Task: estimate the MACE-MPA-0 (machine-learned potential) result for CoNi3PtGe [No. 156].
Answer: shear modulus (Hill average) 45.03 GPa, Young's modulus (Hill average) 125.6 GPa, elastic constant C11 308.0 GPa, elastic constant C12 184.0 GPa, elastic constant C13 130.5 GPa and elastic constant C33 285.0 GPa

Task: estimate the HSE06+D3 result for C6Br6 [No. 14].
Answer: mean electron effective mass 0.61 electron masses

Task: estimate the DFT (r2SCAN) result for InNi5 [P-62m] (remark: doubtful: it includes the strain energy of another functional's geometry).
Answer: formation energy 0.02 eV per atom

Q: What does DFT (PBEsol) give for GeSi4C2 [R3m]?
A: The density of states within about 0.4 eV of the Fermi level is 0.211 states/eV per atom.

Task: estimate the vdW-DF-cx result for ordered AgCd0.5Zn1.5GaS4 [No. 1] (ε_[010] = -3%, uniaxial).
Answer: computed band gap 1.58 eV

Q: What does SCAN+rVV10 give for 1T-tantalum disulphide [No. 164]?
A: The density of states within about 0.2 eV of the Fermi level is 0.490 states/eV per atom and the mean Fermi velocity is 5.438 10⁵ m/s.

Q: What does DFT (r2SCAN) give for CrB-type vanadium monoboride [No. 63] (ε_[010] = -4.5%, uniaxial)?
A: The volume is 8.7 Å³ per atom.
As measured, unstrained VB (Cmcm) has a volume of 9.16 Å³/atom (295 K, diffraction).

Task: estimate the DFT (PBEsol) result for BaCo6As2 [No. 123].
Answer: volume 14.8 Å³ per atom

Q: What does GW (G₀W₀@PBE) give for AgS2TaO7 [No. 63]?
A: The onset of strong absorption (10 per μm) is 5.867 eV, the reflectance at 589 nm is 9.671 %, the refractive index at 589 nm is 1.903, the extinction coefficient at 589 nm is 0.000, the refractive index at 193 nm is 2.413 and the extinction coefficient at 193 nm is 0.315.

Q: What does DFT (r2SCAN) give for TiNbS4 [C2/m]?
A: The volume is 22.0 Å³ per atom.

Q: What does SCAN give for beta-stannous sulfide [No. 63] (ε_[010] = +0.8%, uniaxial)?
A: The median energy of the optical transitions is 2.804 eV.

Task: estimate the DFT (PBEsol) result for H8NC3Cl [No. 14] (ε_[010] = +1.2%, uniaxial) (remark: without LO-TO splitting).
Answer: highest zone-center phonon frequency 3002 cm⁻¹

Q: What does DFT (r2SCAN) give for chromium(III) phosphide (CrP) [No. 63]?
A: The density of states within about 0.2 eV of the Fermi level is 0.869 states/eV per atom and the mean Fermi velocity is 2.606 10⁵ m/s.

Q: What does DFT (PBEsol) give for MgGaBSe2STe [P1] (remark: doubtful)?
A: The mean electron effective mass is 0.23 electron masses.

Task: estimate the DFT (PBEsol) result for Pb4SSe2Te [C2/m] (+0.75% biaxial strain in the (001) plane) (remark: doubtful).
Answer: mean electron effective mass 0.11 electron masses

Q: What does DFT-LDA give for HfVW2N2 [No. 38]?
A: The density of states within about 0.2 eV of the Fermi level is 0.567 states/eV per atom.

Task: estimate the AM05 result for MgAl2B6 [No. 191].
Answer: density of states within about 0.2 eV of the Fermi level 0.093 states/eV per atom

Task: estimate the DFT (r2SCAN) result for a freestanding sheet of GeInGaTe4.
Answer: mean distance to the nearest neighbour 2.851 Å, height between the outermost atoms 10.23 Å, lattice constant a 4.158 Å and mean distance from the In site to its 6 nearest neighbours 2.999 Å

Task: estimate the DFT (r2SCAN) result for CaCoF5 [C2/m] (-3% biaxial strain in the (001) plane).
Answer: longest distance from Co to its first shell of neighbours 1.908 Å and strain normal to the (001) plane 0.403 %

Task: estimate the r2SCAN+rVV10 result for Sr2CdO2I2 [C2/m].
Answer: formation energy -2.26 eV per atom

Task: estimate the AM05 result for BaMg2Cd3 [No. 123] (remark: doubtful: it includes the strain energy of another functional's geometry).
Answer: formation energy -0.16 eV per atom

Q: What does hybrid DFT (HSE06) give for PtAgIr6 [No. 123]?
A: The formation energy is 0.35 eV per atom.

Q: What does DFT (PBEsol) give for NaGaGeSe4 [No. 82]?
A: The lowest optical phonon at the zone centre (negative if imaginary) is 52.20 cm⁻¹.

Task: estimate the MS2 result for Ba2Bi2O7 [C2/m].
Answer: onset of strong absorption (10 per μm) 2.102 eV, reflectance at 589 nm 21.92 %, refractive index at 589 nm 2.664, extinction coefficient at 589 nm 0.472, refractive index at 193 nm 1.836 and extinction coefficient at 193 nm 0.336